crystal	space group	system	functional	remark	result	experiment
WZrSSe3	P3m1	-	GFN1-xTB (tight binding)	-	volume per atom 20.8 Å^3/atom	-
Fe3Pd	R-3m	-	MACE-MPA-0 (machine-learned potential)	-	formation energy from the elements 0.08 eV/atom	-
MoPt2-type Ni2V	-	+1% uniaxial strain along [100]	PET-OMAD-S (machine-learned potential)	-	min. optical phonon freq. at Γ (imag. as negative) 186.1 cm⁻¹	-
GeSiO4	C2	-1.2% biaxial strain in the (001) plane	GGA-PBE	doubtful	orientationally averaged effective hole mass (harmonic average) 3.616 m_e	-
orthorhombic PdS2	Pbca	-	rVV10	-	bulk modulus K 48 GPa	-
YPt2Sn2	I4/mmm	-	PET-OMat-S (machine-learned potential)	-	formation energy from the elements -0.63 eV/atom	-
Ni2AsBr	P-6m2	at 10 GPa	GGA-PBEsol	-	unit-cell edge length a 3.515 Å; unit cell dimension c 5.373 Å; volumetric mass density 7.862 g/cc; mean nearest-neighbour distance 2.398 Å; minimum distance from Ni to its nearest neighbors 2.359 Å; distance from Ni to its farthest first-shell neighbor 2.514 Å	-
CaTl2Si2	P4mm	+1% biaxial strain in the (110) plane	GGA-PBEsol	doubtful	DOS within ~0.2 eV of EF 0.238 states/eV per atom	-
layered NbLiO2	-	+1% biaxial strain in the (0001) plane, other dimensions held	WC	without LO-TO splitting	top zone-centre optical mode 686 cm⁻¹	-
SnZnO3	C2/m	+1.5% shear strain between [100] and [010]	rigid-ion Morse (force field)	-	elastic strain energy 0.593 meV atom⁻¹; shearing stress (τ) 1.038 GPa	-
TiS2	P4_2/nmc	at 4 GPa	GFN1-xTB (tight binding)	doubtful	volume per atom 16.4 Å^3/atom	TiS2 (C2/m) at ambient pressure: volume 39.12 Å³/atom (diffraction)
cubic TiSrO3	Pm-3m	+2.4% uniaxial strain along [111], other dimensions held	PBE0	-	calculated min. direct gap 4.278 eV	unstrained TiSrO3 (cubic perovskite, Pm-3m): smallest direct gap 3.77 eV (single crystal, 300 K, spectroscopic ellipsometry)
PtCoFeTi	P4mm	+3% uniaxial strain along [110], other dimensions held	GGA-PBE	-	calculated energy band gap 0.00 eV	-
Ru	Fm-3m	-	GGA-PBE	-	volume per atom 13.9 Å^3/atom	Ru (P63/mmc): volume 13.55 Å³/atom (diffraction)
InBTeF4	F-43m	-	LDA	-	volume per atom 14.2 Å^3/atom	-
MoNbO5	Amm2	-1% uniaxial strain along [001]	GGA-PBEsol	-	distance from Mo to its farthest first-shell neighbor 2.065 Å; mean ε_trans 0.278 %	-
Ru2PbSrO6	I-42m	+2.4% biaxial strain in the (100) plane, other dimensions held	MACE-MPA-0 (machine-learned potential)	-	elastic strain energy 15.75 meV atom⁻¹; average in-plane normal stress (+ tensile, − compressive) 7.835 GPa	-
Al2InYAs4	P4/mmm	-	r²SCAN	-	formation energy from the elements -0.50 eV/atom	-
VAlS4	I-4	-	GGA-PBEsol	-	volumetric mass density 2.573 g/cc; mean nearest-neighbour distance 2.167 Å; unit-cell edge length a 5.250 Å; unit cell dimension c 9.655 Å; average S-site bond length (2 nearest neighbors) 2.207 Å	-
CaHfAl5Sb5	Cm	-0.5% biaxial strain in the (010) plane	GGA-PBEsol	-	calculated energy band gap 0.00 eV	-
cristobalite-type BPO4	I-4	-1% biaxial strain in the (001) plane	GGA-PBE	without LO-TO splitting	top zone-centre optical mode 1086 cm⁻¹	-
atokite (SnPd3)	-	-	r²SCAN	-	volume per atom 16.1 Å^3/atom	volume 15.71 Å³/atom (diffraction)
Ti2NbVO8	C2/m	-	CHGNet 0.3.0 (machine-learned potential)	without LO-TO splitting	top zone-centre optical mode 740 cm⁻¹	-
ScTaReZn	F-43m	-	GGA-PBEsol	-	DOS within ~0.2 eV of EF 0.636 states/eV per atom; Fermi velocity averaged over the Fermi surface 3.331 10⁵ m/s	-
Nb2MgO6	P-42_1m	+0.75% uniaxial strain along [110]	MACE-MPA-0 (machine-learned potential)	-	volume per atom 12.2 Å^3/atom	unstrained Nb2MgO6 (Pbcn): volume 11.31 Å³/atom (diffraction)
NiRu2	P4/nmm	-	MACE-MPA-0 (machine-learned potential)	-	G_Hill 149.0 GPa; Young's modulus (Voigt–Reuss–Hill average) 378.2 GPa; VRH Poisson's ratio 0.269; speed of sound (longitudinal, polycrystalline) 6.534 km/s; polycrystalline transverse sound velocity 3.674 km/s; Debye temperature ΘD from the average sound velocity 516.6 K	-
Sn2Li2C3	R3m	+0.8% biaxial strain in the (0001) plane	r²SCAN	-	DOS within ~0.2 eV of EF 0.322 states/eV per atom	-
tetragonal TiPbO3	-	-	GW (G0W0 from PBE)	-	calculated energy band gap 3.48 eV	-
ordered Sn0.5Si0.5O2	P2	-	HSE06	-	calculated min. direct gap 4.038 eV	-
ordered CdS0.25Se0.25Te0.5	Pm	at 2 GPa	GGA-PBE	-	volume per atom 30.6 Å^3/atom	-
BiKRb2F6	Fm-3m	-	GGA-PBEsol	-	volumetric mass density 4.168 g/cc; mean nearest-neighbour distance 2.490 Å; unit-cell edge length a 9.470 Å; average Bi-site bond length (6 nearest neighbors) 2.243 Å	a = 9.369 Å (diffraction)
ordered WS1.5Se0.5	P3m1	at 1.5 GPa	PET-OMat-S+D3(BJ) (machine-learned potential)	-	volume per atom 17.7 Å^3/atom	-